[GW (G0W0@PBE)] 2H-Si, -1% uniaxial strain along [1-100]: calculated band gap = 0.8 eV; vs measured: unstrained Si (4-layer polytype, P63/mmc): band gap 1.2 eV (optical transmission)
[PET-MAD-S 1.6 (machine-learned potential)] MgSiO3 (C2/m, monoclinic), +3% biaxial strain in the (001) plane: V/N = 10 Å3/atom; vs measured: unstrained MgSiO3 (Pbca): volume 10.39 Å³/atom (diffraction)